Computed values

Q: What does SOGGA give for Cu2AgNi [P2/m] (+2% biaxial strain in the (100) plane)?
A: The cell volume per atom is 13 A^3/atom.

Task: estimate the PET-OMat-S+D3(BJ) (machine-learned potential) result for titanium dichloride [Fmm2].
Answer: cell volume per atom 19 A^3/atom

Task: estimate the PET-MAD-S 1.6 (machine-learned potential) result for Ga2InAg3Se6 [C2/m] (+4.5% uniaxial strain along [100]).
Answer: cell volume per atom 21 A^3/atom

Task: estimate the EAM (force field) result for Mo4W5Ta [P4/mmm].
Answer: cell volume per atom 16 A^3/atom

Task: estimate the MACE-MPA-0 (machine-learned potential) result for Nb2WGe2Si4 [C2/m].
Answer: cell volume per atom 15 A^3/atom

Task: estimate the PBEsol+D3(BJ) result for wurtzite GaAs [P63mc].
Answer: cell volume per atom 22 A^3/atom
Experimentally, GaAs (F-43m) has a volume of 22.59 Å³/atom (diffraction).

Task: estimate the GGA-PBEsol result for Sc2Al6AsP3 [Amm2] (remark: doubtful: it relaxed to a cell whose proportions differ from the given one's by over 8%).
Answer: cell volume per atom 17 A^3/atom

Task: estimate the r²SCAN result for MgCa4Te5 [R-3m] (at 6 GPa).
Answer: cell volume per atom 28 A^3/atom

Q: What does PET-MAD-S 1.6+D3(BJ) (machine-learned potential) give for monoclinic zinc tungstate (+1% biaxial strain in the (010) plane)?
A: The cell volume per atom is 11 A^3/atom.
As measured, unstrained ZnWO4 (P2/c) has a volume of 11.03 Å³/atom (diffraction).

Q: What does HSE06+D3 give for C10H5Cl2NO2 [P-1] (at 1 GPa)?
A: The cell volume per atom is 11 A^3/atom.
In the lab, C10H5Cl2NO2 (P-1) at ambient pressure shows a volume of 11.82 Å³/atom (173 K, diffraction).

Task: estimate the SevenNet-l3i5 (machine-learned potential) result for 6H-zinc sulfide [P6_3mc] (-1.5% uniaxial strain along [11-20]).
Answer: cell volume per atom 20 A^3/atom
In experiments on unstrained ZnS (10-layer polytype, P63mc), the volume is 19.76 Å³/atom (diffraction).

Q: What does HSE give for Fe6GaTl [P4/mmm] (remark: doubtful: it relaxed to a cell whose proportions differ from the given one's by over 8%)?
A: The cell volume per atom is 14 A^3/atom.

Q: What does HSE06+D3 give for C6H8N2O2 [P2_1/c]?
A: The cell volume per atom is 9 A^3/atom.
In experiments on C6H8N2O2 (P21/c), the volume is 8.64 Å³/atom (173 K, diffraction).

Task: estimate the PET-MAD-S 1.6 (machine-learned potential) result for ordered Mg2Sc3Hf0.5Zr0.5 [I4/mmm] (+1% biaxial strain in the (001) plane).
Answer: cell volume per atom 24 A^3/atom

Task: estimate the AM05 result for calcium selenate [I4_1/a].
Answer: cell volume per atom 13 A^3/atom

Task: estimate the r²SCAN result for CsInBiH [P3m1].
Answer: cell volume per atom 34 A^3/atom

Q: What does PBEsol+D3(BJ) give for SnSSe [Ima2] (Ima2 order with 71% unlike pairs)?
A: The cell volume per atom is 27 A^3/atom.

Q: What does rVV10 give for C6H6In2Br2Se4 [P-1] (at 1 GPa)?
A: The cell volume per atom is 17 A^3/atom.

Task: estimate the r²SCAN result for ordered CsK0.5Rb0.5Se3 [Cm].
Answer: cell volume per atom 36 A^3/atom

Q: What does PET-OMat-S (machine-learned potential) give for NiCo3Fe4B4 [Amm2]?
A: The cell volume per atom is 9 A^3/atom.

Task: estimate the PET-OMAD-S+D3(BJ) (machine-learned potential) result for CCl4 [I-42m].
Answer: cell volume per atom 24 A^3/atom

Q: What does rev-vdW-DF2 give for Ag2PtF6 [P-3m1]?
A: The cell volume per atom is 13 A^3/atom.

Task: estimate the SevenNet-l3i5 (machine-learned potential) result for CrVN [P-31m].
Answer: cell volume per atom 10 A^3/atom

Q: What does N12 give for L10 IrTi?
A: The cell volume per atom is 15 A^3/atom.
Measurements on it find a volume of 15.21 Å³/atom (diffraction).